MVS run on C28H32CdO9 in C2 finished: theoretical minimum direct energy gap = 3.246 eV
DD-PBE0 run on NbVO5 in P4/nmm, #129 finished: theoretical minimum direct energy gap = 3.188 eV
GW (G0W0 from PBEsol) run on Ta3NbO10 in Cm, #8, at 4 GPa finished: theoretical minimum direct energy gap = 3.279 eV
HSE06+D3 run on C6H8N8O8 in C2/m, #12, at 1.5 GPa finished: theoretical minimum direct energy gap = 2.029 eV, hole eff. mass (directional harmonic avg.) = 1.159 m_e
hybrid DFT (HSE06) run on MgCd4Zn2Te7 in Imm2, #44, -1% uniaxial strain along [100] finished: theoretical minimum direct energy gap = 1.806 eV
PBE0 run on CuNbO3 in P21/c, +1.6% biaxial strain in the (100) plane finished: theoretical minimum direct energy gap = 2.613 eV, median optical transition energy = 7.115 eV [lab value: unstrained CuNbO3 (C2/m): smallest direct gap = 2.09 eV (powder, diffuse reflectance)]
HSE06+D3 run on C14H10N4O4 in P-1, at 1 GPa finished: theoretical minimum direct energy gap = 4.212 eV
DFT-PBEsol run on zinc metagermanate ilmenite, +4.5% shear strain between [1-100] and [0001] finished: theoretical minimum direct energy gap = 2.487 eV
M08-HX run on C7H8S in P2_1, #4, +2.4% biaxial strain in the (010) plane finished: theoretical minimum direct energy gap = 6.749 eV
DFT (LDA) run on C5H10N10O2 in P-1, at 2 GPa finished: theoretical minimum direct energy gap = 3.121 eV
hybrid DFT (HSE06) run on orthorhombic indium tungstate finished: theoretical minimum direct energy gap = 6.247 eV
evGW0@r²SCAN run on Mg2GaVO6 in R3, #146 finished: theoretical minimum direct energy gap = 4.480 eV
HLE17 run on CsAlS2 in C2/c, -1.5% uniaxial strain along [010] finished: theoretical minimum direct energy gap = 4.708 eV
DFT-PBEsol run on Ba2Mg2Sb3 in C2/m, #12, +1% uniaxial strain along [001] finished: theoretical minimum direct energy gap = 0.268 eV
r²SCANh run on PbN3Br in P21/m finished: theoretical minimum direct energy gap = 3.921 eV, median optical transition energy = 6.177 eV
HSE06+D3(BJ) run on SnSeS in P-4m2, #115 finished: theoretical minimum direct energy gap = 1.185 eV
DFT (r2SCAN) run on LiLa2CuO2S2 in P-4m2, #115 finished: theoretical minimum direct energy gap = 2.455 eV
DFT (r2SCAN) run on NaAgBaFeV2O8 in P3m1 (remark: doubtful: a missing or small moment may come from starting with too little spin, or none) finished: theoretical minimum direct energy gap = 1.459 eV
hybrid DFT (HSE06) run on 36H-silicon carbide in P3m1, #156, +1% biaxial strain in the (0001) plane, other dimensions held finished: theoretical minimum direct energy gap = 3.927 eV [lab value: unstrained SiC (3C, F-43m): smallest direct gap = 6.0 eV (298 K)]
DFT (LDA) run on C10H2I2O2S2 in P2_1/c, #14, at 1.5 GPa finished: theoretical minimum direct energy gap = 0.669 eV
WC run on CsKPb2As2 in P3m1, #156 finished: theoretical minimum direct energy gap = 0.707 eV
revM06 run on ThRhAs in F-43m, #216 finished: theoretical minimum direct energy gap = 2.775 eV
hybrid DFT (HSE06) run on CsAuO in I4/mmm, #139 finished: theoretical minimum direct energy gap = 2.481 eV, VRH shear modulus G = 9.32 GPa, VRH-averaged elastic modulus E = 24.76 GPa, elastic constant C11 = 41.85 GPa, elastic constant C12 = 16.21 GPa, elastic constant C13 = 14.75 GPa
HISS run on Y3Sc3Al2N8 in R3m, #160, -0.75% uniaxial strain along [1-100] finished: theoretical minimum direct energy gap = 2.390 eV, elastic strain energy = 0.618 meV atom⁻¹, uniaxial tensile stress (negative in compression) = -2.294 GPa